{"compound": "ordered Hf0.6Zr0.4O2", "space_group": "#139", "system": "+1.5% biaxial strain in the (001) plane", "method": "SCAN", "calculated band gap [eV]": 3.76}
{"compound": "InGa2P3", "space_group": "P3m1", "system": "-3.6% biaxial strain in the (11-20) plane, other dimensions held", "method": "GGA-PBE", "average nearest-neighbor distance [Å]": 2.346, "distance from gallium to the closest atom in its first coordination shell [Å]": 2.310, "maximum first-shell bond length around gallium [Å]": 2.383}
{"compound": "GaAl2", "space_group": "#164", "system": "-2.4% biaxial strain in the (0001) plane", "method": "GGA-PBEsol", "remark": "doubtful: the k-mesh, or the interpolation on it, may be too coarse; without LO-TO splitting", "highest phonon wavenumber at q = 0 (without LO–TO splitting) [cm-1]": 247}
{"compound": "antifluorite dipotassium hexachlororhenate", "method": "GGA-PBEsol", "remark": "not the ground state", "calculated band gap [eV]": 0.93}
{"compound": "Cu2H2OS", "space_group": "#6", "method": "HSE06 hybrid DFT", "calculated smallest valence-to-conduction band gap at the same k-point [eV]": 1.419}
{"compound": "HfPtSSe3", "space_group": "P3m1", "method": "r2SCAN+rVV10", "calculated smallest valence-to-conduction band gap at the same k-point [eV]": 1.066}
{"compound": "vanadium(IV) sulfide", "space_group": "#74", "method": "GGA-PBEsol", "calculated band gap [eV]": 0.00}
{"compound": "CuAl4", "space_group": "Ccce", "method": "GGA-PBEsol", "lattice parameter along the a axis [Å]": 5.522, "cell length b [Å]": 10.86, "c [Å]": 5.516, "calculated density [g/cm^3]": 3.445, "average nearest-neighbor distance [Å]": 2.442, "distance from aluminum to the closest atom in its first coordination shell [Å]": 2.442}
{"compound": "Dy2O2Te", "space_group": "I4/mmm", "system": "-0.75% biaxial strain in the (001) plane", "method": "GGA-PBE", "volume [Å3/atom]": 19.6, "experimental value": "unstrained Dy2O2Te (I4/mmm): volume = 19.09 Å³/atom (diffraction)"}
{"compound": "Na2HCl", "space_group": "#166", "system": "-0.8% biaxial strain in the (0001) plane", "method": "r2SCAN meta-GGA", "volume [Å3/atom]": 18.1}
{"compound": "GeWTe3", "system": "ultrathin sheet", "method": "GGA-PBE", "remark": "doubtful: the gap is so narrow that the bands may be crossed or inverted", "calculated smallest valence-to-conduction band gap at the same k-point [eV]": 0.237}
{"compound": "L10 FeNi", "space_group": "P4/mmm", "system": "-3% uniaxial strain along [110], other dimensions held", "method": "GGA-PBE", "DOS near EF (about ±0.2 eV) [states/eV per atom]": 0.615, "Fermi-surface average of vF [10⁵ m/s]": 4.577, "degree of spin polarisation around EF [%]": -19.84, "max. atomic spin moment ms [Bohr magnetons]": 2.478, "energy difference ΔE with respect to the unstrained lattice [meV atom⁻¹]": 7.932, "σ (uniaxial, tension positive) [GPa]": -7.694, "experimental value": "unstrained Fe0.5Ni0.5 (alloy, Fm-3m): ordered moment = 2.6 μB (for Fe, neutron diffraction and magnetometry)"}
{"compound": "NaLuO2", "space_group": "I41/amd", "system": "+1.5% biaxial strain in the (001) plane", "method": "GGA-PBE", "lattice parameter along the a axis [Å]": 4.600, "c [Å]": 9.913, "calculated density [g/cm^3]": 7.283, "average nearest-neighbor distance [Å]": 2.237, "distance from lutetium to the closest atom in its first coordination shell [Å]": 2.210, "maximum first-shell bond length around lutetium [Å]": 2.315}
{"compound": "InGa2Sb2As", "space_group": "P3m1", "system": "+1% biaxial strain in the (11-20) plane, other dimensions held", "method": "GGA-PBEsol", "DOS near EF (about ±0.2 eV) [states/eV per atom]": 0.088, "energy difference ΔE with respect to the unstrained lattice [meV atom⁻¹]": 1.977, "avg. in-plane stress (+ = tension) [GPa]": 1.160}
{"compound": "ordered Mg0.5Zn0.5F2", "space_group": "#65", "method": "SevenNet-l3i5 (machine-learned potential)", "bulk modulus K [GPa]": 94}
{"compound": "ordered W0.75Mo0.25S1.5Se0.5", "space_group": "#44", "system": "-1% biaxial strain in the (010) plane", "method": "DFT-LDA", "volume [Å3/atom]": 17.4}
{"compound": "rock-salt lead monotelluride", "space_group": "#225", "system": "+0.5% uniaxial strain along [001]", "method": "GFN1-xTB (tight binding)", "energy difference ΔE with respect to the unstrained lattice [meV atom⁻¹]": 0.766, "σ (uniaxial, tension positive) [GPa]": 1.560}
{"compound": "AgCuGa", "space_group": "#107", "method": "GGA-PBE", "formation energy per atom [eV/atom]": 0.00}
{"compound": "Al4NPAs2", "space_group": "Cm", "method": "r2SCAN meta-GGA", "electron band mass [m_0]": 0.18}
{"compound": "Tl2Te5", "space_group": "#87", "method": "PBE+D3(BJ)", "remark": "doubtful: so small a gap may close between the k-points", "calculated band gap [eV]": 0.05}
{"compound": "Mn3Ga", "space_group": "#225", "system": "on the lattice of Mn3Si", "method": "r2SCAN meta-GGA", "DOS near EF (about ±0.2 eV) [states/eV per atom]": 0.713, "Fermi-surface average of vF [10⁵ m/s]": 1.908, "degree of spin polarisation around EF [%]": 56.12, "max. atomic spin moment ms [Bohr magnetons]": 2.752, "experimental value": "unstrained Mn3Ga (D0_22, I4/mmm): ordered moment = 3.29 μB (for Mn, 2b site, total magnitude, tilted 21 deg from c-axis, neutron diffraction)"}
{"compound": "lanthanum aluminum oxide", "space_group": "#148", "method": "GGA-PBEsol", "volume [Å3/atom]": 12.3, "experimental value": "LaAlO3 (Pm-3m): volume = 11.08 Å³/atom (diffraction)"}
{"compound": "ordered Hf0.5Zr0.5N", "space_group": "#123", "method": "GGA-PBEsol", "DOS near EF (about ±0.2 eV) [states/eV per atom]": 0.297}
{"compound": "tungsten(IV) telluride", "system": "ultrathin sheet", "method": "r2SCAN+rVV10", "electron affinity [eV]": 3.72}
{"compound": "ordered LiTa0.5Nb0.5O3", "space_group": "#148", "system": "+2.4% uniaxial strain along [1-100]", "method": "GGA-PBE", "average lateral strain [%]": -0.505}
{"compound": "ordered Sc0.4Ga0.4Al0.2N", "space_group": "#107", "method": "GGA-PBEsol", "remark": "doubtful: it includes the strain energy of another functional's geometry", "formation energy per atom [eV/atom]": -1.33}
{"compound": "Ga6AlP3As4", "space_group": "#160", "system": "+3% uniaxial strain along [11-20]", "method": "AM05", "electron band mass [m_0]": 0.18}
{"compound": "hafnium(IV) silicate", "space_group": "#65", "system": "+1.2% biaxial strain in the (001) plane", "method": "GGA-PBE", "remark": "without LO-TO splitting", "highest phonon wavenumber at q = 0 (without LO–TO splitting) [cm-1]": 805, "experimental value": "unstrained HfSiO4 (I41/amd): highest zone-centre phonon = 1022 cm⁻¹ (powder, Raman spectroscopy)"}
{"compound": "Cd7S5Se2", "space_group": "#160", "method": "GGA-PBE", "volume [Å3/atom]": 27.2}
{"compound": "hcp zinc metal", "space_group": "#194", "system": "at 6 GPa", "method": "vdW-DF-cx", "volume [Å3/atom]": 13.1, "experimental value": "Zn (P63/mmc) at ambient pressure: volume = 15.21 Å³/atom (diffraction)"}
{"compound": "cubic zirconium oxide", "method": "PBE+rVV10L", "electron band mass [m_0]": 0.81}
{"compound": "Pd3Co5Si8", "space_group": "Cm", "system": "+3% uniaxial strain along [100]", "method": "MACE-MPA-0 (machine-learned potential)", "energy difference ΔE with respect to the unstrained lattice [meV atom⁻¹]": 3.639, "σ (uniaxial, tension positive) [GPa]": 3.253}